Calculations on WRu₃ [#47] with DFT-PBEsol yield a V/N of 14 Å³ per atom.
With MACE-MPA-0 (machine-learned potential), we obtain for RbLiTi4O8 [F-43m] a heat of formation of -2.7 eV atom⁻¹.
Calculations on SnGe [#69] (+1.5% (001) biaxial strain) with MACE-MPA-0 (machine-learned potential) yield a strain energy of 1.629 meV/atom and a mean biaxial stress (tension positive) of 0.699 GPa.
With DFT (LDA), we obtain for HfTiCl₈ [#3] (remark: doubtful) a harmonic average of the effective mass of holes over crystal directions of 1.889 m0.
With DFT-PBE, we obtain for Si2GeSn [P3m1] (at 2 GPa) a lowest zone-centre optic mode frequency (negative when imaginary) of 51.60 1/cm.
Calculations on Al₃B₅N₈ [#44] (P = 4.5 GPa) with DFT (r2SCAN) yield a calculated bandgap of 2.7 eV.
With PBE+D3(BJ), we obtain for CrBr₂ [#2] (+0.5% (001) biaxial strain) a length of lattice vector a of 3.586 angstrom, a unit-cell parameter b of 3.908 angstrom, a lattice parameter c of 6.172 angstrom, a mass density of 4.544 g/cc, an average nearest-neighbor distance of 2.519 angstrom and a shortest bond length from Cr to its first coordination sphere of 2.519 angstrom. Experiment gives unstrained CrBr2 (monoclinic, C2/m) a density of 4.36 g/cm³.
With DFT-PBEsol, we obtain for KHgSb [#194] (uniaxially strained by -1.5% along [11̄00]) a strain energy of 1.269 meV/atom and a uniaxial stress (tension positive) of -0.687 GPa.
With r2SCAN+D3(BJ), we obtain for BiSbSeTe₂ [#1] (applied [100]–[001] shear of +2.25%) an average nearest-neighbor distance of 2.919 angstrom, a shortest bond length from Te to its first coordination sphere of 2.919 angstrom and a longest Te–neighbour distance in the first coordination sphere of 3.185 angstrom.
With mBJ, we obtain for Sc₂GaAlSe₆ [#8] a calculated minimum vertical band gap of 1.056 eV.
With DFT-PBEsol, we obtain for α-SnTe a C44 of 52.32 GPa, a Poisson's ratio (Hill) of 0.241, a longitudinal wave speed cL in a polycrystal of 3.721 km/s, an isotropic aggregate VS of 2.173 km/s and a ΘD (elastic) of 227.0 K. As measured, SnTe (Fm-3m) has a Poisson's ratio of 0.3 (ultrasonic pulse echo), a longitudinal speed of sound of 3250 m/s (ultrasonic pulse echo) and a transverse speed of sound of 1838 m/s. As measured, SnTe (phase not stated) has a Debye temperature of 132 K (85 to 250 K, from Mössbauer recoil-free fraction, Mössbauer effect).
With DFT-PBEsol, we obtain for CoGe₃Ni₂Si₃ [#119] a heat of formation of -0.3 eV atom⁻¹.
Calculations on orthorhombic perovskite KNbO₃ (-0.75% (100) biaxial strain) with DFT (r2SCAN) (remark: doubtful: it includes the strain energy of another functional's geometry) yield a strain energy of 3.316 meV/atom.
With DFT-PBE, we obtain for AsPO₅ [#9] an average electron effective mass of 0.74 m0.
With hybrid DFT (HSE06), we obtain for an atomically thin sheet of W₂S₃Se a calculated bandgap of 2.3 eV.
With DFT-PBE, we obtain for Hf3ZrO8 [P-42m] (+2% biaxial strain in the (001) plane) a strain energy of 15.16 meV/atom and a mean biaxial stress (tension positive) of 10.46 GPa.
With DFT (r2SCAN), we obtain for β-Mo₂N (+1% (001) biaxial strain) an average DOS within approximately ±0.2 eV of the Fermi level of 0.650 states/eV per atom, a strain energy of 3.472 meV/atom and a mean biaxial stress (tension positive) of 4.908 GPa.
With DFT-PBEsol, we obtain for TiSnS₄ [#65] a V/N of 21 Å³ per atom.
Calculations on B2 RhAl (P = 7.5 GPa) with DFT-PBEsol yield an average DOS within approximately ±0.2 eV of the Fermi level of 0.247 states/eV per atom, an average Fermi velocity of 5.957 10⁵ m/s, an intraband plasma frequency ωp (isotropic average) of 4.990 eV and a direction-averaged ρλ of 16.89 10⁻¹⁶ Ω m².
Calculations on Ca2ZnO2Cl2 [I4/mmm] (at 5 GPa) with PBEsol+D3 yield a harmonic average of the effective mass of holes over crystal directions of 0.683 m0.
Calculations on TiMo3N4 [P2/m] (+1.6% biaxial strain in the (001) plane) with optB88-vdW yield a calculated bandgap of 0.0 eV.
Calculations on Ta3Ru3P2 [Pm] with DFT-PBEsol yield a V/N of 15 Å³ per atom.
Calculations on TiWO₅ [#38] (uniaxially strained by +4.5% along [001]) with PET-OMat-S (machine-learned potential) yield a V/N of 14 Å³ per atom.
Calculations on MnBr2 [C2/m] (-0.8% biaxial strain in the (001) plane) with MS2 yield a largest local spin magnetic moment μ_spin of 4.472 μB. Measurements on unstrained MnBr2 (CdI2 type, P-3m1) find an ordered moment of 5 μB (for Mn).
Calculations on hexagonal FeTe (uniaxially strained by -1% along [0001]) with DFT (LDA) (remark: doubtful) yield a strain energy of 0.684 meV/atom and a uniaxial stress (tension positive) of -1.560 GPa.
Calculations on wurtzite ZnS with Stillinger-Weber (force field) yield a C44 of 20.45 GPa. Experiment gives ZnS (P63mc) a C44 of 28.6 GPa.
Calculations on CuSbS₂ [#166] with DFT-PBEsol (remark: without LO-TO splitting) yield a highest optical phonon frequency at Γ of 266 1/cm. Experiment gives CuSbS2 (orthorhombic chalcostibite, Pnma) a highest zone-centre phonon of 332 cm⁻¹ (film, Raman spectroscopy).
With PET-OMAD-S (machine-learned potential), we obtain for BaSr₂TiCrO₈ [#160] a V/N of 15 Å³ per atom.
With PET-OMat-S (machine-learned potential), we obtain for Na₆CTe [#187] a V/N of 26 Å³ per atom.
Calculations on cubic double perovskite Ba₂YNbO₆ (+1.5% (001) biaxial strain) with GW (G₀W₀@PBE) yield a calculated minimum vertical band gap of 4.384 eV. In the lab, unstrained Ba2YNbO6 (Fm-3m) shows a band gap of 3.8 eV (powder, diffuse reflectance).
Calculations on L10 FeNi [#123] (-3% strain along the [110] axis, no transverse cell relaxation) with PET-OMat-S (machine-learned potential) yield a lowest zone-centre optic mode frequency (negative when imaginary) of 206.3 1/cm.
Calculations on SrAg4PbO4 [C2] (+3% biaxial strain in the (010) plane) with MACE-MPA-0 (machine-learned potential) yield a V/N of 19 Å³ per atom.